Task: estimate the HSE03 result for the (100) surface of Zr4TiIn3 (I4/mmm) (6.5 Å film).
Answer: density of electronic states g(E) within roughly 0.2 eV on either side of the Fermi level 1.055 states/eV per atom

Task: estimate the r2SCAN+SOC result for an orthorhombic Ca2Pt2Ge(100) slab (Fdd2) (9.7 Å slab) (remark: doubtful: it includes the strain energy of another functional's geometry).
Answer: surface energy σ 1.2 J m-2

Task: estimate the DFT-PBEsol result for Sc substituting for Ca (next to 12 Al, 3 Ba and 1 Ca) in BaCa3Al8 (P3m1) (1 in 9).
Answer: cell parameter a 5.706 Å, cell parameter along the c axis 9.206 Å, doped-site bond distance d_avg, averaged over the 16 nearest neighbours 3.349 Å and ΔV_atom/V_atom -1.337 %

Q: What does DFT-r2SCAN give for rhombohedral Zr4O (R-3)?
A: The cell parameter a is 5.653 Å and the cell parameter along the c axis is 31.12 Å.

Task: estimate the DFT-HSE06 result for orthorhombic Sr7Pd2Ag2 (Imm2).
Answer: density of electronic states g(E) within roughly 0.4 eV on either side of the Fermi level 0.507 states/eV per atom

Task: estimate the DFT (LDA) result for substitutional In on the Sb site (3-fold site) in kagome metal potassium vanadium antimonide (1 out of 15) (remark: doubtful: it includes the strain energy of another functional's geometry).
Answer: energy of substitution 0.4 eV

Q: What does DFT-HSE06 give for a cubic Ni6BSn2(111) slab (Fm-3m) (4.3 Å slab)?
A: The calculated band gap is 0.0 eV.

Task: estimate the DFT-r2SCAN result for monoclinic Pd3Si4 (C2/m).
Answer: E_f -0.3 eV atom⁻¹

Q: What does DFT-HSE06 give for substitutional Ni on the Pt site in Cr3Si-type Mo3Pt (1 out of 8)?
A: The energy of substitution is 0.7 eV.

Task: estimate the HSE12s result for La5Y3Sb8 (R-3m).
Answer: calculated gap between the highest occupied and lowest unoccupied levels 0.000 eV

Task: estimate the r2SCAN+SOC result for Sn substituting for Ga in Cr6GaGe (Pm-3) (1 in 4) (remark: doubtful: it includes the strain energy of another functional's geometry).
Answer: energy of substitution 1.5 eV

Task: estimate the HISS result for a neutral Sn antisite on the Zn site in a sheet of SnZnSeTe (supercell size: 36 atoms).
Answer: calculated largest energy gap near the Fermi level 1.307 eV and calculated gap between the highest occupied and lowest unoccupied levels 1.307 eV

Task: estimate the DFT-HSE06 result for substitutional P on the Mo site in 2H-molybdenum ditelluride (1 out of 8).
Answer: calculated gap between the highest occupied and lowest unoccupied levels 0.000 eV

Q: What does DFT-r2SCAN give for the (10-10) surface of YNiIn (P-62m) (6.4 Å film)?
A: The surface energy σ is 1.5 J m-2.

Task: estimate the DFT-r2SCAN result for orthorhombic ordered Pb2SnSTe0.5Se1.5 (Amm2).
Answer: V/N 30 Å^3/atom

Q: What does DFT-HSE06 give for a neutral Cu antisite on the Y site (12-fold site) in tetragonal Y5AgCu2 (I4/mcm) (supercell size: 32 atoms)?
A: The density of electronic states g(E) within roughly 0.4 eV on either side of the Fermi level is 0.901 states/eV per atom.

Q: What does SevenNet-0 (machine-learned potential) give for a monoclinic TaNb6Mo2(100) slab (C2/m) (9.7 Å slab)?
A: The surface energy σ is 2.7 J m-2.

Q: What does DFT-PBEsol give for a neutral Pd antisite on the Fe site in tetragonal Fe4RhPd4 (I4/mmm) (27 atoms per supercell, pure elements as reference)?
A: The E_form is -0.4 eV.

Q: What does DFT-HSE06 give for tetragonal IrNi2 (I4/mmm)?
A: The density of electronic states g(E) within roughly 0.4 eV on either side of the Fermi level is 0.883 states/eV per atom.

Q: What does PBE0@PBE give for a tetragonal hafnium oxide(100) slab (8.9 Å slab)?
A: The CBM depth below vacuum is 1.0 eV.
As measured, HfO2 (phase not stated) has an electron affinity of 2.5 eV.

Q: What does r2SCAN+rVV10 give for substitutional Sn on the Si site (site 6 of 6) in orthorhombic Si2CGe (Pmm2) (1 out of 24)?
A: The energy of substitution is 1.3 eV.

Q: What does optB88-vdW give for a (001) surface slab of Ba4PtP (thickness ≈ 10 Å, indices referred to the ordered cell)?
A: The WF is 2.5 eV.

Q: What does DFT-PBEsol give for substitutional B on the Zn site in kesterite Cu2ZnGeTe4 (1 out of 5)?
A: The energy of substitution is 2.2 eV.

Q: What does MS1 give for NbNiAl2 (I-4m2)?
A: The density of electronic states g(E) within roughly 0.2 eV on either side of the Fermi level is 0.833 states/eV per atom and the mean Fermi velocity ⟨v_F⟩ is 3.052 10⁵ m/s.

Q: What does DFT-PBEsol give for a (100) film of PtPdZn4 (about 8 Å thick (on the ordered crystal's own axes), with Cd for the outermost Zn)?
A: The avg. NN distance r_NN is 2.677 Å, the thickness between the outermost atoms is 7.211 Å and the distance from a substituted site to the nearest host atom in the film is 2.816 Å.

Task: estimate the DFT-HSE06 result for monoclinic RbAg3Se2 (C2/m).
Answer: calculated band gap 0.8 eV

Task: estimate the r2SCAN+D3(BJ)-ATM result for a neutral H interstitial defect in monoclinic Rb2Ba3Cu2Sb2S10 (C2/m) (supercell size: 38 atoms).
Answer: total spin moment per cell 0.996 μB and largest local magnetic moment (spin contribution) 0.140 μB

Task: estimate the r2SCAN+D3(BJ) result for a 2D sheet of trigonal PbZnTe2 (P3m1) (1-layer-thick film) (remark: doubtful).
Answer: CBM depth below vacuum 4.1 eV

Task: estimate the DFT-r2SCAN result for a neutral Pd-on-Br antisite (site 2 of 2) in Ba4PtPdBr2 (P2/m) (32-atom cell).
Answer: density of electronic states g(E) within roughly 0.4 eV on either side of the Fermi level 0.501 states/eV per atom

Q: What does DFT-PBEsol give for the (100) surface of BaAuAl2Ge (I4mm) (8.9 Å film)?
A: The surface energy σ is 1.0 J m-2.

Task: estimate the PET-OMat-S (machine-learned potential) result for LaPdNiSb2 (P4/nmm) (remark: without LO-TO splitting).
Answer: highest-frequency Γ mode without LO–TO splitting 225 cm⁻¹

Task: estimate the DFT-r2SCAN result for tetragonal RbCo2Se2 (I4/mmm) (remark: doubtful: it relaxed to a cell whose proportions differ from the given one's by over 8%).
Answer: C13 24.60 GPa, C33 62.22 GPa, C44 23.68 GPa, largest local magnetic moment (spin contribution) 2.230 μB, Hill-averaged Poisson ratio 0.247 and longitudinal sound velocity v_l (polycrystalline) 3.656 km s⁻¹
When it is measured, the ordered moment is 0.59 μB (single crystal, for Co, SQUID-VSM magnetisation).